Crystal & Symmetry & System & Theory & Result & measured \\
\hline
β-silicon nitride & - & Sb incorporated on the Si sublattice (Sb$_\text{Si}$), site fraction 1/18 & PBEsol & cell length a 7.670 Å; cell length c 2.957 Å; mean distance between the dopant and its 4 nearest neighbours 2.035 Å; relative change in mean atomic volume 2.802 % & - \\
Ba$_{2}$ZrTiO$_{6}$ & Fm-3m & - & HSE06 & calculated bandgap 3.82 eV & Ba2ZrTiO6 (alloy, Pm-3m): band gap = 3.3 eV (diffuse reflectance) \\
TaNbO$_{5}$ & Pmc2$_{1}$ & - & PBE & heat of formation -2.70 eV per atom & - \\
Mg3ZnO4 & R-3m & neutral Mg vacancy (site 1 of 2), 32-atom cell, from the pure elements & MACE-MPA-0 (machine-learned potential) & formation enthalpy 5.99 eV & - \\